mBEEF predicts that V2Mn2C3 (C2/m) has a calculated Eg of 0.00 eV.

HSE06 predicts that Au5In (P-62m) has a calculated Eg of 0.00 eV.

r2SCAN gives Li3LaSb2 (P-3m1) a calculated Eg of 0.43 eV.

HSE06 predicts that BeCu2PbS4 (I-42m) has a calculated Eg of 0.00 eV.

vdW-DF2 gives Cd2SeTe (P3m1) (+3% shear strain between [0001] and [11-20]) a calculated Eg of 0.00 eV.

TASK predicts that GeHfO3 (Pm-3m) (pressure: 6 GPa) has a calculated Eg of 2.37 eV.

rev-vdW-DF2 gives CaAl2Sb (P4/mmm) a calculated Eg of 0.00 eV.

As measured, CuAlS2 (I-42d) has a band gap of 3.49 eV (300 K, optical). r2SCAN predicts that CuAlS2 (R3m) has a calculated Eg of 0.24 eV.

When Cu2CdGeSe4 (α, stannite type, I-42m) is measured, the band gap is 1.29 eV. B3PW91 predicts that Cu2CdGeSe4 (P1) has a calculated Eg of 1.05 eV.

HSE12s gives Li2RhGa (F-43m) (+2.4% biaxial strain in the (001) plane, other dimensions held) a calculated Eg of 0.00 eV.

HSE06 predicts that Pt3Ag5 (R-3m) has a calculated Eg of 0.00 eV.

HSE06 predicts that Sn2As2Te5 (P-3m1) (-1.5% biaxial strain in the (0001) plane, other dimensions held) (remark: doubtful) has a calculated Eg of 0.34 eV.

HSE06+D3 predicts that ScBiH2ClI3 (P3m1) (at the lattice parameters of YScH2ClI3) has a calculated Eg of 1.04 eV.

rVV10 predicts that Mo2PtS6 (C2/m) (pressure: 6 GPa) has a calculated Eg of 0.00 eV.

PBEsol gives NiBiNO (P4/nmm) (pressure: 6 GPa) a calculated Eg of 0.00 eV.

r2SCANh predicts that RbBi2NbSe6 (C2/m) (remark: doubtful) has a calculated Eg of 0.76 eV.